DFT results

[r2SCAN-D4//ωB97X-D3(BJ)] gas-phase adduct of TaBr5 with Si2H6 preceding the silylation step that forms Ta(SiH3)Br4 and SiH3Br, singlet (remark: not checked against measurements): ΔH_298 with respect to the isolated reactants = -12.7 kJ/mol
[r2SCAN ΔSCF on r2SCAN+rVV10 geometries] clean RuAl(110) slab, surface Ru atom (bonded to 6 Al and 4 Ru, and to 2 Cl and Mo of the adsorbate; 0.4 Å above the adsorbate-free surface's top heavy atom) beside intact adsorbed MoOCl4, coverage 1.00 per nm² (remark: its lab check passed, but had no case like this; its calibration, in a metal, may not carry over; at best metastable, as a reacted form is lower): BE(Ru 3d5/2) relative to the Fermi edge with single-line experimental calibration = 279.21 eV
[rev-vdW-DF2 on r2SCAN+rVV10 geometries] borosilicate glass with four B to 15 Si (modelled as Si30B8O72), reaction B-O + H2O → B-OH + H-O of one molecule with one B-O bond, at one 1.36 Å bond picked as typical, with the attacked B bonded to 3 O, and the leaving O to 1 B and 1 Si at an angle of 125° to the bond (remark: barely checked against measurements; the glass is a bond-switching model; probably about 0.2 eV too low, to judge by coupled cluster on molecules): E(TS) − E(free molecule) − E(empty glass) = 0.71 eV, activation energy relative to the molecule's lowest-energy state next to the bond = 1.08 eV
[r2SCAN+SOC] SrPdIn2 (space group Cmcm), r2SCAN structure, axes a < c < b: average Fermi velocity = 7.07 ×10⁵ m/s
[HSE06-D3(BJ) on r2SCAN+rVV10 geometries] one Cl2 molecule on free-standing graphene with a six-atom hole (one ring) whose 6 rim atoms are replaced by O (remark: r2SCAN+rVV10 missed its lab check on the few such cases measured; partly strain, at r2SCAN+rVV10's lattice constant): transition-state energy ETS for crossing the membrane, relative to the free gas = 0.43 eV, activation barrier Ea for the physisorbed species to penetrate the sheet = 0.68 eV, overall translocation barrier relative to the in-pore binding site = 0.214 eV
[CCSD(T) with measured sublimation enthalpies] reaction Ru(C6H6)(chd)(g) + 12 HCOOH(g) → Ru(s) + 24 CO(g) + 19 H2(g), chd: 1,3-cyclohexadiene: ΔH_rxn(298 K) = 16.37 eV
[HSE06] H at an interstitial site near the interface between HfO2/SiO2 and strained Si0.75Ge0.25(001) (in-plane lattice parameter of Si), 0.4 Å into the Si0.75Ge0.25 from interface 4, the lower (001) face of Si0.75Ge0.25 against SiO2, bonded to 2 Si at charge +1, bonded to 1 Si at charge -1 (remark: one site in one model; one charge is only metastable; its depth differs with its charge; this method missed its lab check; includes rebonding): offset ΔQ of the potential energy minima in the configuration coordinate diagram, 0/-1 = 28.4 amu^½ Å
[r2SCAN] amorphous phase of In-Ga-Zn-O with 1:3:6 cation stoichiometry, Zn atom (bonded to 4 O; 3.60 Å from the defect) at an O vacancy (charge 0; the missing O was bonded to 2 Ga and 2 Zn; nearest metals Ga at 1.4 Å, Ga at 1.6 Å, Zn at 2.1 Å, Zn at 2.5 Å and Zn at 3.3 Å) (remark: such values missed their lab check; a learned potential made the glass): ⁶⁷Zn quadrupole coupling C_Q (eQV_zz/h) = -14.0 MHz, η (EFG) = 0.43
[transition-state theory on rev-vdW-DF2//r2SCAN+rVV10] amorphous HfO2 with 6.7 OH per nm², reaction C6H5S* + H* → PhSH at a full inhibitor layer of benzenethiol (bound by PhSH + OH* → C6H5S* + H2O; 4.2 per nm²), 1.19 nm² cell (remark: r2SCAN+rVV10 missed its lab check on layers' densities and losses; one patch of a glass that a learned potential made; the loss may only thin the layer): log₁₀ of the net reaction rate per surface site (s⁻¹) at 150 °C, side reactions ignored = 5.5, log₁₀ of the net reaction rate per surface site (s⁻¹) at 250 °C, side reactions ignored = 7.9, log₁₀ of the net reaction rate per surface site (s⁻¹) at 350 °C, side reactions ignored = 9.4, log₁₀ of the net reaction rate per surface site (s⁻¹) at 450 °C, side reactions ignored = 10.4
[r2SCAN] GaN (gallium(III) nitride), P in an interstitial position (P_i) (remark: the spin is unsure; a lower state may be missing): N_unpaired (q = +3) = 0.0, N_unpaired (q = +1) = 0.0, N_unpaired (q = 0) = 1, N_unpaired (q = -1) = 0.0, local magnetic moment on the P atom in charge state 0, within its PAW sphere = 0.29 Bohr magnetons
[HSE06 on r2SCAN+rVV10 geometries] parallel bilayer of boron phosphide on WS2 in AbA Bc stacking, sites lettered from the bottom, anions in capitals, strained to a common lattice (remark: not checked against measurements): energy of the valence band top at K measured from the vacuum level above = -5.436 eV, proportion of the valence-band-edge state localised in layer 1 from the bottom = 1 %, proportion of the valence-band-edge state localised in layer 2 from the bottom = 99 %, CBM energy at the K point referenced to the top-surface vacuum level = -4.171 eV, CBM weight on layer 1 from the bottom = 5 %, CBM weight on layer 2 from the bottom = 95 %
[r2SCAN-D4//ωB97X-D3(BJ)] electron-induced dipolar dissociation of gaseous POF3 into F⁻ and POF2⁺ (remark: not checked against measurements): reaction threshold energy from thermochemistry at 0 K = 12.74 eV
[HSE06] InGaZnO4 in the amorphous phase, O vacancy (charge +1; the missing O was bonded to 2 In, 1 Ga and 1 Zn; nearest metals In at 1.8 Å, In at 2.1 Å, Ga at 2.1 Å, Zn at 2.7 Å and In at 3.1 Å) (remark: not checked against measurements; a learned potential made the glass): relative energy E_rel (zero at the mean of the two neighboring charge states, positive for a never-stable form) = -0.08 eV
[HSE06 on r2SCAN geometries] amorphous In-Ga-O with In:Ga = 1:2, O atom (neighbours Ga at 1.85 Å (which has 3 O), Ga at 1.87 Å (4 O), Ga at 2.06 Å (6 O); 2.7 Å from the defect) at an O vacancy (charge +1; the missing O was bonded to 1 In and 2 Ga; nearest metals Ga at 1.5 Å, Ga at 1.9 Å, In at 2.4 Å, Ga at 3.5 Å and Ga at 3.5 Å) (remark: not checked against measurements; a learned potential made the glass; this form is never the stable one in HSE06): ¹⁷O a_iso = -27.0 MHz, smallest-magnitude ¹⁷O A-tensor principal component = -14.0 MHz, ¹⁷O hyperfine tensor eigenvalue of second-largest magnitude = -14.3 MHz, principal ¹⁷O hyperfine coupling constant of largest magnitude = -52.7 MHz
[one-shot HSE06 on r2SCAN+rVV10 orbitals and geometries] unsupported 4-cation-layer (111) slab cleaved from ferroelectric o-Hf0.5Zr0.5O2 (Pca21), polar axis c, Hf and Zr in alternate planes, with 4 H2O taken up on each face and 1 × (H⁺ taken off on the positive face and H⁺ added on the negative face) per 45 Å² cell (remark: not checked against measurements; some molecules are loosely bound and turn easily; sensitive to the arrangement of H): ionization potential change ΔI compared with the bare slab (bulk valence band top to vacuum level, both faces averaged) = -1.68 eV
[optB88-vdW//rev-vdW-DF2] F(ads) on Co(0001) (remark: the same calculation in rev-vdW-DF2 missed its lab check): adsorption energy ΔE_ads (exothermic negative) = -4.39 eV, formation energy referenced to gas-phase HF and H2 = -0.60 eV
[r2SCAN] BiPdTe (space group P213) (remark: without dispersion, so weakly bound layers or chains may lie too far apart): lattice parameter a = 6.726 Å [experiment: a = 6.642 Å]
[transition-state theory on optB88-vdW//r2SCAN+rVV10] bare Cu(111), methoxytrimethylsilane adsorbed, 0.88 nm² cell (remark: not checked against measurements): molecular desorption activation energy from the local Arrhenius slope at 250 °C = 0.52 eV, log10 k_des (k_des in s⁻¹) for desorption of the intact molecule at 150 °C = 11.0, log10 k_des (k_des in s⁻¹) for desorption of the intact molecule at 250 °C = 12.2, log10 k_des (k_des in s⁻¹) for desorption of the intact molecule at 350 °C = 13.0
[LAK on r2SCAN geometries] Si3Ge (space group P-4m2) with 12.5% of the Ge atoms replaced by Te (1.5×10²¹ cm⁻³), ordered alloy, periodic array of neutral dopants, at the undoped r2SCAN lattice, no spin-orbit coupling (remark: not checked against measurements): VBM shift upon doping, with host-core alignment = -0.167 eV, valence-band-edge spectral weight after doping = 97 %, VBM weight on Te = 5.0 %, dopant-induced CB edge shift (host-core reference) = -0.575 eV, CBM spectral weight = 76 %, Te share of the CB edge = 12 %
[r2SCAN] amorphous Ga-Zn-O with Ga:Zn = 5:1, Ga atom (neighbours O at 1.83, 1.89 and 1.90 Å; nearest metal Ga at 3.22 Å; 1.85 Å from the defect) with the most spin in its sphere at an O vacancy (charge +1; the missing O was bonded to 1 Ga and 2 Zn; nearest metals Ga at 1.9 Å, Zn at 2.3 Å, Zn at 2.5 Å, Ga at 3.3 Å and Ga at 3.5 Å) (remark: a learned potential made the glass; this form is never the stable one in HSE06): local s spin magnetization inside the PAW sphere = 0.125 electrons, p-projected spin density integrated over the atomic PAW sphere = 0.108 electrons, d-orbital spin population in the atom's PAW sphere = 0.005 electrons
[r2SCAN on r2SCAN+rVV10 geometries] carbon-doped oxide (SiCOH) with one CH3 per Si (amorphous Si22C22O33H66 model), reaction Si-O + HCl → Si-Cl + H-O of one molecule with one Si-O bond, mean over 3 typical bonds (remark: the same calculation in r2SCAN+rVV10 missed its lab check on reaction energies; the glass is a bond-switching model): overall reaction energy from the free gas molecule and guest-free glass to the product (negative if downhill) = 0.51 eV
[r2SCAN] CuAl2 (space group I4/mcm), free-standing 1.35 nm diameter [001] nanowire, 48 atoms per repeat, as Al32Cu16, 300 K, current along the wire (remark: not checked against measurements; partly reconstructed from the ideal cut): G_ball = 7.29 G₀, ballistic conductance per unit area = 0.393 ×10¹⁵ S/m², ratio of ballistic conductance per cross-sectional area to that of the bulk = 0.352, fraction of bulk conductivity at the same constant scattering time = 0.171
[harmonic transition-state theory on rev-vdW-DF2] conversion of adsorbed ScHCl2 and adsorbed hydrogen into adsorbed ScCl2 and adsorbed H2 on Al/Sc-terminated Al3Sc(111) (remark: this method missed its lab check on barriers; the saddle is only one stage's, and another may be higher; DFT didn't follow the whole path): log10 of the forward rate constant in site⁻¹ s⁻¹ at 200 °C and unit coverages = 4.2, log10 of the forward rate constant in site⁻¹ s⁻¹ at 300 °C and unit coverages = 5.8, log10 of the forward rate constant in site⁻¹ s⁻¹ at 400 °C and unit coverages = 7.0, 300 °C reverse rate constant per site at unit coverages, log10(k/s⁻¹) = 9.6
[r2SCAN-D4/SMD//B3LYP-D4 with 12 explicit outer waters] aqueous half-reaction [Ru(NH3)4(H2O)2]³⁺ + e⁻ ⇌ [Ru(NH3)4(H2O)2]²⁺ (remark: the method's mean absolute error on like measurements is 0.30 V): E⁰ vs. standard hydrogen electrode = -0.21 V